Compound & Space group & System & experiment & Functional & Remark & Result \\
\hline
orthorhombic AlMo$_{5}$PtTi & Pmm2, no. 25 & - & - & HSE06 & - & density of states within about 0.4 eV of the Fermi level 0.691 states/eV per atom \\
Cu2Sb-type AlGeMn & - & Ni$_{\mathrm{Ge}}$ defect, doped with 25% nickel & - & PBEsol & - & density of states within about 0.4 eV of the Fermi level 0.541 states/eV per atom; spin polarisation near the Fermi level -6.39 %; net spin moment of the cell 7.997 μB; largest spin moment on one atom 1.987 μB \\
Mg3AuZn8 & Cm & neutral Au-on-Zn antisite (site 3 of 4), 36-atom cell & - & r2SCAN+SOC & - & density of states within about 0.4 eV of the Fermi level 0.225 states/eV per atom \\
orthorhombic LaNi$_{10}$Sc & Pmmm, no. 47 & neutral V$_{\mathrm{Ni}}$ defect (site 1 of 5), calculated in a cell of 24 atoms & - & r2SCAN & - & density of states within about 0.4 eV of the Fermi level 0.926 states/eV per atom; spin polarisation near the Fermi level -51.94 %; net spin moment of the cell 7.203 μB; largest spin moment on one atom 0.561 μB \\
CoNiPtSi3 & Pm & - & - & HSEsol & - & density of states within about 0.4 eV of the Fermi level 0.161 states/eV per atom \\
tetragonal B$_{2}$Ta$_{3}$ & P4/mbm, no. 127 & Fe$_{\mathrm{Ta}}$ defect (12-fold site), 1 in every 18 substituted & - & PBEsol & - & density of states within about 0.4 eV of the Fermi level 0.310 states/eV per atom; spin polarisation near the Fermi level 9.09 %; net spin moment of the cell 1.864 μB; largest spin moment on one atom 1.770 μB \\
triclinic ordered Ge$_{1.5}$Si$_{5.5}$C & P1, no. 1 & neutral V$_{\mathrm{Si}}$ defect (site 6 of 11), calculated in a cell of 32 atoms & - & r2SCAN & - & density of states within about 0.4 eV of the Fermi level 0.142 states/eV per atom \\
orthorhombic C$_{4}$Hf$_{2}$NbSi & Pmc2$_{1}$, no. 26 & neutral V$_{\mathrm{Hf}}$ defect (site 1 of 2), calculated in a cell of 32 atoms & - & r2SCAN & doubtful: the average over energy may be far from the value at the Fermi level itself, and can even change the other way & density of states within about 0.4 eV of the Fermi level 0.184 states/eV per atom \\
trigonal In$_{3}$Ni$_{2}$ & P-3m1, no. 164 & Ir$_{\mathrm{In}}$ defect (6-fold site), 1 in every 18 substituted & - & r2SCAN & - & density of states within about 0.4 eV of the Fermi level 0.461 states/eV per atom \\
cubic Ca$_{6}$Mg$_{2}$N & Fm-3m, no. 225 & - & - & rev-vdW-DF2 & - & density of states within about 0.4 eV of the Fermi level 0.836 states/eV per atom \\
CsCl-type InRh & - & - & - & SOGGA & - & density of states within about 0.4 eV of the Fermi level 0.514 states/eV per atom \\
orthorhombic Cu$_{2}$LaP$_{2}$ & Fmmm, no. 69 & - & - & mBEEF & - & density of states within about 0.4 eV of the Fermi level 0.363 states/eV per atom \\
9R-BaO$_{3}$Ru & R-3m, no. 166 & As$_{\mathrm{O}}$ defect (site 1 of 2), 1 in every 18 substituted & - & WC & - & density of states within about 0.4 eV of the Fermi level 0.606 states/eV per atom \\
Ir3RhAl6 & P3m1 & neutral Al vacancy (site 5 of 6), 30-atom cell & - & BLYP & - & density of states within about 0.4 eV of the Fermi level 0.480 states/eV per atom \\
trigonal CN$_{2}$Nb$_{2}$Zr & P-3m1, no. 164 & Ta$_{\mathrm{Zr}}$ defect, 1 in every 4 substituted & - & PBEsol & - & density of states within about 0.4 eV of the Fermi level 0.397 states/eV per atom \\
tetragonal HO$_{2}$SrV & P4/mmm, no. 123 & Ni$_{\mathrm{V}}$ defect, 1 in every 8 substituted & - & r2SCAN-L & - & density of states within about 0.4 eV of the Fermi level 0.332 states/eV per atom; spin polarisation near the Fermi level 77.48 %; net spin moment of the cell 14.84 μB; largest spin moment on one atom 1.731 μB \\
trigonal Al$_{3}$Cu$_{2}$NiZr$_{3}$ & P31m, no. 157 & Ag$_{\mathrm{Cu}}$ defect, 1 in every 6 substituted & - & mBEEF & - & density of states within about 0.4 eV of the Fermi level 0.553 states/eV per atom \\
alpha-MoB2 & P6/mmm & - & - & BEEF-vdW & - & density of states within about 0.4 eV of the Fermi level 0.515 states/eV per atom \\
tetragonal CuF$_{3}$Tl & I4/mcm, no. 140 & neutral V$_{\mathrm{F}}$ defect (2-fold site), calculated in a cell of 30 atoms & - & r2SCAN+SOC & - & density of states within about 0.4 eV of the Fermi level 0.302 states/eV per atom \\
triclinic C$_{3}$Hf$_{2}$Ta$_{2}$ & P-1, no. 2 & neutral C$_{\mathrm{i}}$ defect, calculated in a cell of 35 atoms & - & HSE06 & - & density of states within about 0.4 eV of the Fermi level 0.217 states/eV per atom \\
L21 AlCu$_{2}$Mn & - & - & ordered moment = 3.7 μB (for Mn, 77 K, neutron diffraction) & PBEsol & - & density of states within about 0.4 eV of the Fermi level 0.383 states/eV per atom; spin polarisation near the Fermi level -11.23 %; largest spin moment on one atom 3.321 μB \\
Yb2MnSe4 & I41/amd & - & - & MS-B86bl & 4f moments left out & density of states within about 0.4 eV of the Fermi level 0.011 states/eV per atom; largest spin moment on one atom 4.304 μB \\
tetragonal BiY$_{5}$Zn$_{2}$ & I4/mcm, no. 140 & In$_{\mathrm{Zn}}$ defect, 1 in every 8 substituted & - & r2SCAN & - & density of states within about 0.4 eV of the Fermi level 0.820 states/eV per atom \\
hexagonal Mo$_{2}$S$_{8}$TaTi & P-6m2, no. 187 & Se$_{\mathrm{S}}$ defect (site 1 of 4), doped with 4.17% selenium & - & rVV10 & - & density of states within about 0.4 eV of the Fermi level 0.335 states/eV per atom \\
tetragonal NbPt$_{2}$Ru & P4/mmm, no. 123 & Cu$_{\mathrm{Pt}}$ defect, doped with 25% copper & - & r2SCAN & - & density of states within about 0.4 eV of the Fermi level 0.420 states/eV per atom \\
cubic Ag$_{5}$La & F-43m, no. 216 & neutral Ag$_{\mathrm{La}}$ defect, calculated in a cell of 24 atoms & - & PBEsol & - & density of states within about 0.4 eV of the Fermi level 0.430 states/eV per atom \\
orthorhombic CaHf$_{2}$Ir$_{2}$ & Fmmm, no. 69 & - & - & MS2 & - & density of states within about 0.4 eV of the Fermi level 0.592 states/eV per atom \\
orthorhombic Au$_{3}$Sc$_{3}$Sn$_{2}$Zn & Amm2, no. 38 & - & - & optB88-vdW & - & density of states within about 0.4 eV of the Fermi level 0.455 states/eV per atom \\
PdTe4 & P-1 & - & - & HSE06+D3(BJ) & - & density of states within about 0.4 eV of the Fermi level 0.420 states/eV per atom \\
CsCl-type AlRu & - & - & - & HISS & - & density of states within about 0.4 eV of the Fermi level 0.526 states/eV per atom \\
1T-S$_{2}$Ta & - & O$_{\mathrm{S}}$ defect, doped with 12.5% oxygen & - & r2SCAN & - & density of states within about 0.4 eV of the Fermi level 0.449 states/eV per atom \\
B2 CoGa & Pm-3m, no. 221 & Zr$_{\mathrm{Ga}}$ defect, 1 in every 16 substituted & - & PBEsol & - & density of states within about 0.4 eV of the Fermi level 0.609 states/eV per atom; spin polarisation near the Fermi level 6.17 %; net spin moment of the cell 1.717 μB; largest spin moment on one atom 0.121 μB \\